DFT results

According to DFT-PBE, CsCl-type AlCo (+1% uniaxial deformation along [111]) has a DOS near E<sub>F</sub> (about ±0.2 eV) of 0.453 states/eV per atom, an average electron speed at the Fermi level of 3.052 10⁵ m/s, a strain-induced change in total energy of 1.157 meV/atom and a longitudinal stress in uniaxial tension (+) or compression (−) of 3.227 GPa.
At the DFT-PBE level, rhombohedral N<sub>2</sub>Nb<sub>3</sub> (R-3m) shows a DOS near E<sub>F</sub> (about ±0.2 eV) of 0.449 states/eV per atom.
According to WC, RuPtNi2Si4 (Pm, #6) has a DOS near E<sub>F</sub> (about ±0.2 eV) of 0.363 states/eV per atom.
At the DFT-r2SCAN level, tetragonal CaO<sub>6</sub>Ru<sub>2</sub>Sr (I-42m) shows a DOS near E<sub>F</sub> (about ±0.2 eV) of 0.275 states/eV per atom, a spin polarization near E<sub>F</sub> of -95.63 % and a maximum site-projected spin moment of 1.429 μB.
According to DFT-PBE, orthorhombic Ag<sub>2</sub>Al<sub>5</sub>Ni (Pmm2) ((001)-plane biaxial strain: +2.4%, cell clamped out of plane) has a DOS near E<sub>F</sub> (about ±0.2 eV) of 0.349 states/eV per atom.
According to PBE+D3(BJ), 2H-NbSe<sub>2</sub> ((0001) in-plane biaxial strain of -0.5%) has a DOS near E<sub>F</sub> (about ±0.2 eV) of 0.842 states/eV per atom, a strain-induced change in total energy of 0.691 meV/atom and an average in-plane stress (tensile positive) of -0.883 GPa.
At the DFT-PBE level, tetragonal O<sub>3</sub>RuSr (I4/mcm) shows a DOS near E<sub>F</sub> (about ±0.2 eV) of 0.462 states/eV per atom, a spin polarization near E<sub>F</sub> of -27.50 % and a maximum site-projected spin moment of 1.232 μB. In experiments on O3RuSr (Pnma), the ordered moment is 1.4 μB (for Ru, neutron powder diffraction).
According to DFT-PBEsol, TaAg (Cmmm) (on the lattice of WAg) has a DOS near E<sub>F</sub> (about ±0.2 eV) of 0.677 states/eV per atom and an average electron speed at the Fermi level of 5.840 10⁵ m/s.